r2SCAN gives Pb2BeCd3Se6 [P3m1, trigonal] a volume per atom of 30 A^3/atom.

PET-OMat-S (machine-learned potential) gives Co7Pt [Fm-3m, cubic] (+2% biaxial strain in the (001) plane) a volume per atom of 12 A^3/atom.

r2SCAN+D3(BJ) predicts that C26H18Se2 [P-1] (remark: doubtful: the cell isn't fully relaxed) has a volume per atom of 10 A^3/atom. Measurements on C26H18Se2 (P-1) find a volume of 11.06 Å³/atom (292 K, diffraction).

PET-OMAD-S (machine-learned potential) predicts that Au3BrI2 [Imm2] has a volume per atom of 32 A^3/atom.

PBEsol predicts that Mn4Si7 [P-4c2, tetragonal] (-1.6% uniaxial strain along [001]) has a volume per atom of 11 A^3/atom. In the lab, unstrained Mn4Si7 (P-4c2) shows a volume of 12.12 Å³/atom (diffraction).

optB88-vdW predicts that BiTeF [P63mc] has a volume per atom of 28 A^3/atom.

r2SCAN predicts that HfZr7 [Immm, orthorhombic] (+2.4% biaxial strain in the (100) plane) has a volume per atom of 24 A^3/atom.

PET-OMat-S (machine-learned potential) predicts that In3Al2P2Sb3 [R3m, rhombohedral] has a volume per atom of 30 A^3/atom.

PET-MAD-S 1.6+D3(BJ) (machine-learned potential) predicts that C14H24Si2 [C2/m, monoclinic] has a volume per atom of 10 A^3/atom. In the lab, C14H24Si2 (C2/m) shows a volume of 10.27 Å³/atom (173 K, diffraction).

PET-OMat-S (machine-learned potential) gives neptunium disilicide [C2/c, monoclinic] (+3% biaxial strain in the (010) plane) a volume per atom of 19 A^3/atom.

r2SCAN gives Pb2Cd2SSe3 [R3m, rhombohedral] a volume per atom of 32 A^3/atom.

optPBE-vdW gives tetradecafluoropentacene [C2/m, monoclinic] (at 2 GPa) a volume per atom of 11 A^3/atom. In the lab, C22F14 (C2/m) at ambient pressure shows a volume of 12.50 Å³/atom (diffraction).

r2SCAN predicts that GaAl2P3 [Cc] (-1% uniaxial strain along [100]) has a volume per atom of 20 A^3/atom.

PET-OMat-S (machine-learned potential) predicts that CaMgCo4 [F-43m, cubic] has a volume per atom of 15 A^3/atom.

SevenNet-0 (machine-learned potential) gives Ag3TeO3F3 [R3] (remark: doubtful: it relaxed to a cell whose proportions differ from the given one's by over 8%) a volume per atom of 15 A^3/atom.

SevenNet-0 (machine-learned potential) predicts that Ta3CoNi2Si3 [P3m1, trigonal] has a volume per atom of 15 A^3/atom.